Simulation summary

NbTaCN (P3m1)
functional: DFT-PBE
D(E) averaged from about 0.2 eV below to about 0.2 eV above E_F: 0.523 states/eV per atom
mean Fermi velocity ⟨v_F⟩: 3.653 10⁵ m/s

AlAg (Pm)
functional: PET-OMAD-S (machine-learned potential)
average volume per atom: 16 Å³/atom
measured: AlAg (R-3m): volume = 17.18 Å³/atom (diffraction)

SiZr2GeO8 (Pmm2)
functional: SCAN
theoretical smallest direct gap: 2.209 eV

cubic HfCaO3, 3 GPa
functional: DFT-PBE
average volume per atom: 14 Å³/atom

NiO, sheet, +1.6% uniaxial strain in its plane, at right angles to a shortest lattice vector, other dimensions held
functional: DFT-PBE
nearest-neighbor distance averaged over all atoms: 1.933 angstrom
height difference Δz between the highest and lowest atoms: 0.000 angstrom
d_min(O–first shell): 1.933 angstrom
longest O bond length in the first coordination shell: 1.933 angstrom

SnSSe (P-3m1)
functional: PBE+D3(BJ)
remark: without LO-TO splitting
maximum zone-center phonon frequency (no LO-TO splitting): 321 cm-1

Ni2PtCoSi4 (P21/m), +1.6% biaxial strain parallel to (001), zero out-of-plane strain
functional: SevenNet-0 (machine-learned potential)
elastic strain energy: 7.184 meV/atom
average in-plane stress (σ_xx + σ_yy)/2 (tensile > 0): 5.398 GPa

GeSb2S2Te2 (Imm2)
functional: DFT (r2SCAN)
cell parameter a: 5.607 angstrom
unit cell dimension b: 6.053 angstrom
c: 11.86 angstrom
density: 5.242 g/cm³
nearest-neighbor distance averaged over all atoms: 2.583 angstrom